- InCu3O2(100) surface (space group P2), t_film = 4.6 Å: GGA-PBE γ_surf 0.37 J/m2
- Mg5AgAuZn5 (space group Pm): PET-OMAD-S (machine-learned potential) polycrystalline shear modulus in the Voigt-Reuss-Hill approximation 23.39 GPa, Young's modulus (Voigt–Reuss–Hill average) 61.57 GPa, highest phonon frequency at q = 0 for the cell used in the calculation 314.8 cm-1, formation energy referenced to the Pm phases of Mg5Ag2Zn5 and Mg5Au2Zn5 -4.086 meV atom⁻¹
- LuNiZnIn(110) surface (space group F-43m), t_film = 9.1 Å: GGA-PBEsol γ_surf 1.25 J/m2
- MoRe3S4Te4 (space group R3m), Bi(Mo) center, substitution level 1/4: SevenNet-0 (machine-learned potential) energy of substitution 2.67 eV
- ilmenite-type ZnSnO3 (space group R-3), (0001) surface, 14.0 Å film: PBEsol+D3(BJ) VBM depth below vacuum 6.82 eV
- InAlAs2(11-20) surface (space group P3m1), t_film = 4.1 Å: DFT-LDA calculated E_g^dir 1.900 eV
- Na6MnTe4 (space group P63mc): TPSS max. atomic spin moment m_s 4.176 μ_B
- Re3N (space group P-6m2): PET-OMAD-S (machine-learned potential) V/N 12.1 Å3/atom
- HPbOBr (space group Pnma), neutral Pb-on-Br antisite, 32-atom cell: r2SCAN meta-GGA average displacement of first-nearest-neighbor atoms away from the defect site 0.108 Å, maximum host-atom displacement 0.145 Å
- ε-InSe, free-standing 2D crystal, 3 ML: PBE+D3(BJ) CBM depth below vacuum 4.71 eV [expt.: InSe (layered, R3m): electron affinity 4.45 eV (few layers)]
- rock-salt ZrN: GGA-PBEsol V/N 11.8 Å3/atom [expt.: volume 11.99 Å³/atom (diffraction)]
- MoN (space group P63/mmc), O(N) center, 25% O substitution: GGA-PBE unit cell dimension a 2.842 Å, cell parameter along the c axis 11.72 Å, average distance from the dopant site to its 6 nearest neighbors 2.302 Å, relative change in volume per atom 1.756 %
- TiAl(11-20) surface (space group P-6m2), t_film = 10.0 Å: GGA-PBEsol vacuum work function 3.51 eV
- PbMg2IBr5 (space group Pm): PBEsol+D3(BJ) V/N 27.9 Å3/atom
- Sc3Al2N5 (space group Immm), (010) surface, 8.9 Å film: r2SCAN meta-GGA (remark: doubtful: it includes the strain energy of another functional's geometry) γ_surf 1.21 J/m2
- Fe3Ni2(10-11) surface (space group R-3m), t_film = 9.9 Å: r2SCAN meta-GGA total magnetic moment per atom 2.04 μB/atom
- MoP (space group P3m1), P(i)× center, supercell of 36 atoms, under molybdenum-rich conditions: GGA-PBEsol E_f 6.43 eV
- SnPt3S6Se2 (space group P3m1): PBE+D3(BJ) unit cell dimension a 3.648 Å, cell parameter along the c axis 20.06 Å
- AlIn5N6 (space group P31m): MACE-MPA-0 (machine-learned potential) V/N 15.1 Å3/atom
- VSnS2Se2 (space group C2/m), free-standing 2D crystal, 2 ML: PBE+D3(BJ) cleavage energy 0.40 J/m2
- Na4ZrCO6 (space group C2): GGA-PBE minimum nearest-neighbour distance 1.287 Å
- ZrV2 (space group I41/amd), Ta substituting for Zr, under +2.4% of biaxial strain in the (001) plane, 25% Ta: WC density of states within about 0.4 eV of the Fermi energy 1.650 states/eV per atom
- La2NiS4 (space group I4/mmm): GGA-PBE compression modulus 64 GPa
- Ta2Nb2PN3 (space group C2): PET-MAD-S 1.6 (machine-learned potential) V/N 12.2 Å3/atom
- Cr4S3Se3 (space group R3), neutral Cr vacancy (site 1 of 4), 30-atom cell: r2SCAN meta-GGA (remark: doubtful: the moment doesn't fit the electron count, so bands are partly filled on this k-mesh) total spin magnetic moment of the cell 1.083 μ_B, max. atomic spin moment m_s 2.991 μ_B
- delta′-NbN (space group P63/mmc): GGA-PBEsol unit cell dimension a 2.958 Å, cell parameter along the c axis 5.503 Å [expt.: a = 2.97, c = 5.55 Å (δ')]
- GaAl3O6 (space group R3), Sn(Ga) center, substitution level 1/4: MACE-MPA-0 (machine-learned potential) energy of substitution 2.26 eV
- γ-MoC (space group P-6m2), C(i)× center, 36-atom simulation cell: GGA-PBE density of states within about 0.4 eV of the Fermi energy 0.218 states/eV per atom
- cubic Na2S(110) surface, t_film = 11.6 Å: revPBE+D3 (remark: doubtful: it includes the strain energy of another functional's geometry) γ_surf 0.60 J/m2
- MgCdS2 (space group P3m1): GGA-PBE E_form -1.02 eV per atom
- LuGa3 (space group Pm-3m), Ta substituting for Lu, 12.5% Ta: GGA-PBE (remark: doubtful: the k-mesh, or the interpolation on it, may be too coarse) density of states within about 0.4 eV of the Fermi energy 0.298 states/eV per atom
- TiNiGe2 (space group Pmn21), (100) surface, 7.7 Å film: r2SCAN meta-GGA density of states within about 0.2 eV of the Fermi energy 0.563 states/eV per atom